Computed values

We ran r²SCAN on Au2RuMoO6 (No. 7) and found that its volume is 12.9 Å³/atom.
We ran r²SCAN on W3Ge (No. 133) (ISPIN = 1) and found that its volume is 15.5 Å³/atom.
We ran r²SCAN on Cr2Cu5Ga3 (No. 11) and found that its volume is 12.9 Å³/atom.
We ran r²SCAN on SmAgUO5 (No. 2) and found that its volume is 15.2 Å³/atom.
When MgZn2GaN3 (P63mc) is calculated with r²SCAN, the volume is 11.7 Å³/atom.
When manganotapiolite (manganese tantalate) is calculated with r2SCAN+U, the volume is 11.8 Å³/atom. In experiments on MnTa2O6 (Pbcn), the volume is 11.71 Å³/atom (diffraction).
We ran r²SCAN on calcium sulfate (No. 147) and found that its volume is 16.8 Å³/atom. In experiments on CaSO4 (Cmcm), the volume is 12.73 Å³/atom (diffraction).
We ran r2SCAN+rVV10 on BiPtAlSe4 (No. 11) and found that its volume is 26.7 Å³/atom.
When RbN (C2/m) is calculated with r2SCAN+rVV10, the volume is 35.6 Å³/atom.
We ran r2SCAN+U on ZnFeO2 (Pca21) and found that its volume is 12.1 Å³/atom.
When Be2SiON2 (No. 26) is calculated with r²SCAN, the volume is 7.9 Å³/atom.
We ran r2SCAN+rVV10 on In2GeTe4 (No. 194) and found that its volume is 30.2 Å³/atom.